DFT results

HgZnS2 [P63mc] / DFT-HSE06 / theoretical lowest direct band-gap energy E_dir 1.202 eV
Fe2OS [R-3m, #166], fixed Co2OS cell / SCAN (remark: doubtful) / density of states within about 0.2 eV of the Fermi energy 0.439 states/eV per atom
HgZnSeTe [R3m, #160], -3% biaxial (10-10) strain at constant perpendicular cell length / DFT-r2SCAN / mean NN distance 2.505 Å / minimum distance from Se to its nearest neighbors 2.398 Å / maximum distance from Se to its first-shell neighbors 2.643 Å
CaTiAsBr [Pmm2, #25], fixed CaTiAsI cell / revPBE / net magnetization 0.50 Bohr magnetons per atom
cubic BiGaO3 / DFT-PBE / theoretical energy gap 1.37 eV
Mg2ZrO4 [Imma, #74], +3% [010] uniaxial strain / DFT-PBE / theoretical energy gap 3.98 eV
Zn3P2O8 [C2/c, #15], +0.8% [010] uniaxial strain / DFT-PBE / average electron effective mass 0.44 m₀
MnBi2Te4 [R-3m, #166], +3% biaxial (0001) strain at constant perpendicular cell length / DFT (LDA) / net magnetization 0.71 Bohr magnetons per atom
hexagonal La2O2S / SevenNet-0 (machine-learned potential) / cell volume per atom 19.9 Å^3/atom [experimental value: volume 19.70 Å³/atom (diffraction)]
CdPb5O6, atomically thin sheet, +0.5% in-plane uniaxial strain perpendicular to the shortest lattice vector / HSE06@PBE / theoretical lowest direct band-gap energy E_dir 3.277 eV
NbSeTe [P-6m2] / rev-vdW-DF2 / theoretical energy gap 0.00 eV
Ti2Ni2GeSi [P21/m, #11], biaxial ε_∥ = -1%, (010) plane / DFT-r2SCAN / strain-induced change in total energy 2.556 meV/atom / mean in-plane stress (negative in compression) -3.000 GPa
NbGe2Sb [R3m, #160] / DFT-PBE / cell volume per atom 21.5 Å^3/atom
VMoC [P3m1, #156], biaxial ε_∥ = -0.5%, (11-20) plane / SevenNet-l3i5 (machine-learned potential) / cell volume per atom 11.8 Å^3/atom
BaTaO3 [Pm-3m] / DFT-PBEsol / VRH Poisson's ratio 0.281 / longitudinal wave velocity of the polycrystalline aggregate 6.078 km/s / S-wave velocity of the polycrystalline material 3.354 km/s / Debye temperature derived from elastic moduli 466.0 K
CsRbFe4As4 [Cmmm, #65], biaxial ε_∥ = -3.6%, (100) plane / DFT-PBE / cell volume per atom 20.4 Å^3/atom
CdZn5S3Se3 [Cm, #8] / DFT-PBEsol / minimum distance from Zn to its nearest neighbors 2.312 Å / maximum distance from Zn to its first-shell neighbors 2.456 Å
Cu3In3Sb2 [Pmm2, #25] / MACE-MPA-0 (machine-learned potential) / minimum optical phonon frequency ω_min at the Γ point (imaginary modes negative) 30.45 cm^-1
CrSi2 [Fm-3m] / DFT-PBEsol / heat of formation 0.15 eV per atom [experimental value: CrSi2 (P6222): formation enthalpy -23 kcal/mol (298 K)]
Sc4InAlN6 [C2/m, #12], -2% [001] uniaxial strain / DFT-PBE / minimum optical phonon frequency ω_min at the Γ point (imaginary modes negative) 119.6 cm^-1
A15 V3Pt / DFT-PBE / a 4.811 Å / calculated density 10.38 g/cc / mean NN distance 2.476 Å / minimum distance from V to its nearest neighbors 2.405 Å / maximum distance from V to its first-shell neighbors 2.946 Å [experimental value: a = 4.817 Å (X-ray powder diffraction)]
Cd3MgZn2O6 [P31m], -1% uniaxial strain along [11-20] / PBE0@PBE / theoretical lowest direct band-gap energy E_dir 2.460 eV
ordered Ga0.5In0.5N [P3m1, #156] / GW (G₀W₀@PBE) / theoretical energy gap 0.76 eV [experimental value: Ga0.5In0.5N (alloy, wurtzite, P63mc): band gap 1.75 eV (film, 295 K, optical absorption)]
YCrO3 [Pnma], +2% biaxial strain in the (100) plane / revTPSS (remark: not the ground state) / net magnetization 0.60 Bohr magnetons per atom
TaH2 [Fm-3m, #225] / DFT-r2SCAN / cell volume per atom 7.7 Å^3/atom
TaWRh6 [P4/mmm, #123] / DFT-PBE / incompressibility 277 GPa
Si3As4 [P-43m, #215], fixed Ge3As4 cell / r2SCAN+SOC / theoretical energy gap 0.82 eV
Rh3Cu3Al2 [R-3m, #166] / DFT-PBE / cell volume per atom 13.6 Å^3/atom
Pb5S4Se [Immm] / DFT (LDA) / heat of formation -0.59 eV per atom
WP [I41md] / DFT-PBE / calculated density 12.16 g/cc / mean NN distance 2.467 Å / a 3.235 Å / unit-cell parameter c 11.21 Å / mean bond length between the W site and its 6 nearest neighbours 2.471 Å [experimental value: WP (MnP type, Pnma): density 12.06 g/cm³ (direct density measurement)]
AlBNSb [P-6m2, #187] / PBE+D3(BJ) / elastic stiffness constant C44 4.80 GPa
Cs3CoBr5 [I4/mcm, #140], biaxial ε_∥ = +2%, (001) plane / DFT-PBE / a 10.09 Å / unit-cell parameter c 15.00 Å / calculated density 3.727 g/cc / mean NN distance 2.982 Å / minimum distance from Co to its nearest neighbors 2.401 Å / maximum distance from Co to its first-shell neighbors 2.401 Å [experimental value: unstrained Cs3CoBr5 (tetragonal, I4/mcm): a = 9.62, c = 15.16 Å]